Calculations on Janus SnSSe (space group P3m1) (-1.5% biaxial strain in the (0001) plane) with PBE+D3(BJ) yield a lattice parameter along the a axis of 3.698 Å, a unit cell dimension c of 5.991 Å, a volumetric mass density of 5.378 g/cc, an avg. NN distance r_NN of 2.628 Å, a shortest Se nearest-neighbour distance of 2.686 Å and a maximum distance from Se to its first-shell neighbors of 2.686 Å.

When SiO2 (C2221) is measured, a = 5.034, b = 8.755, c = 8.212 Å (diffraction, on the paper's own axes) and the density is 2.26 g/cm³ (α-tridymite, natural mineral). Calculations on orthorhombic tridymite (SiO2) (space group C2221) with GGA-PBE yield a lattice parameter along the a axis of 5.044 Å, a unit-cell parameter b of 8.923 Å, a unit cell dimension c of 8.378 Å, a volumetric mass density of 2.117 g/cc, an avg. NN distance r_NN of 1.620 Å and a shortest Si nearest-neighbour distance of 1.616 Å.

With GGA-PBE, we obtain for Ga3Al2PAs4 (space group R3m) a lattice parameter along the a axis of 4.027 Å, a unit cell dimension c of 49.33 Å, a volumetric mass density of 4.270 g/cc and an avg. NN distance r_NN of 2.452 Å.

Experimentally, unstrained HfSiO4 (hafnon, zircon type, I41/amd) has a density of 6.976 g/cm³ (from X-ray cell). Calculations on HfSiO4 (space group R-3m) (-1.5% biaxial strain in the (0001) plane) with GGA-PBE yield a lattice parameter along the a axis of 5.756 Å, a unit cell dimension c of 28.89 Å, a volumetric mass density of 3.252 g/cc, an avg. NN distance r_NN of 1.700 Å, a shortest O nearest-neighbour distance of 1.620 Å and a maximum distance from O to its first-shell neighbors of 1.950 Å.

Calculations on NiCu2Al (space group R-3m) (+0.75% uniaxial strain along [0001]) with GGA-PBEsol yield a lattice parameter along the a axis of 2.603 Å, a unit cell dimension c of 24.53 Å, a volumetric mass density of 7.366 g/cc, an avg. NN distance r_NN of 2.516 Å, a shortest Cu nearest-neighbour distance of 2.495 Å and a maximum distance from Cu to its first-shell neighbors of 2.603 Å.

With PBE+U, we obtain for MnV2O6 (space group C2/c) a lattice parameter along the a axis of 10.34 Å, a unit-cell parameter b of 9.355 Å, a unit cell dimension c of 5.960 Å and an interaxial angle β in the conventional cell of 110.8 deg.

In the lab, SrTiGeO5 (P21/c) shows a = 6.785 Å (298 K, powder X-ray diffraction, on the paper's own axes). With GGA-PBEsol, we obtain for SrTiGeO5 (space group P21/c) (-1.2% biaxial strain in the (001) plane) a lattice parameter along the a axis of 6.707 Å, a unit-cell parameter b of 8.940 Å, a unit cell dimension c of 7.237 Å, a volumetric mass density of 4.781 g/cc, an avg. NN distance r_NN of 1.855 Å and a shortest Sr nearest-neighbour distance of 2.423 Å.

With GGA-PBE, we obtain for Na3Mg3FeGe4 (space group P63mc) a lattice parameter along the a axis of 9.381 Å and a unit cell dimension c of 6.315 Å.

With GGA-PBE, we obtain for a sheet of SnSTe a lattice parameter along the a axis of 3.897 Å, a unit-cell parameter b of 6.745 Å, an avg. NN distance r_NN of 2.730 Å, a vertical height h between the lowest and highest atoms of 10.53 Å, a shortest Sn nearest-neighbour distance of 2.608 Å and a maximum distance from Sn to its first-shell neighbors of 2.953 Å.

Calculations on PbZnSe2 (space group P-6m2) (at 1 GPa) with rev-vdW-DF2 yield a lattice parameter along the a axis of 4.023 Å, a unit cell dimension c of 16.99 Å, a volumetric mass density of 6.002 g/cc, an avg. NN distance r_NN of 2.570 Å, a shortest Pb nearest-neighbour distance of 2.812 Å and a maximum distance from Pb to its first-shell neighbors of 2.812 Å.

With GGA-PBEsol, we obtain for a sheet of GaTe a lattice parameter along the a axis of 4.051 Å, an avg. NN distance r_NN of 2.544 Å, a vertical height h between the lowest and highest atoms of 4.971 Å, a shortest Ga nearest-neighbour distance of 2.425 Å and a maximum distance from Ga to its first-shell neighbors of 2.663 Å.

Calculations on Rb2Cr4O9 (space group P42/m) with PBE+U yield a lattice parameter along the a axis of 5.820 Å and a unit cell dimension c of 14.77 Å.

With PBE+D3(BJ), we obtain for VPtS2Se2 (space group P-3m1) a lattice parameter along the a axis of 3.540 Å, a unit cell dimension c of 10.33 Å, a volumetric mass density of 6.935 g/cc and an avg. NN distance r_NN of 2.452 Å.

With GGA-PBE, we obtain for Fe2Co3Ni (space group Cm) (+0.75% biaxial strain in the (100) plane) a lattice parameter along the a axis of 8.362 Å, a unit-cell parameter b of 4.036 Å, a unit cell dimension c of 4.952 Å, a volumetric mass density of 8.450 g/cc, an avg. NN distance r_NN of 2.407 Å and a shortest Ni nearest-neighbour distance of 2.459 Å.

With GGA-PBEsol, we obtain for NbV3O8 (space group Pmmm) a lattice parameter along the a axis of 2.883 Å, a unit-cell parameter b of 6.506 Å, a unit cell dimension c of 6.545 Å, a volumetric mass density of 5.055 g/cc, an avg. NN distance r_NN of 1.934 Å and a shortest O nearest-neighbour distance of 1.917 Å.

Calculations on Sn6SSe2Te3 (space group C2/m) (+2% biaxial strain in the (001) plane) with GGA-PBEsol yield a lattice parameter along the a axis of 7.612 Å, a unit-cell parameter b of 13.19 Å, a unit cell dimension c of 7.288 Å, a volumetric mass density of 6.224 g/cc, an avg. NN distance r_NN of 2.992 Å and a shortest Se nearest-neighbour distance of 2.995 Å.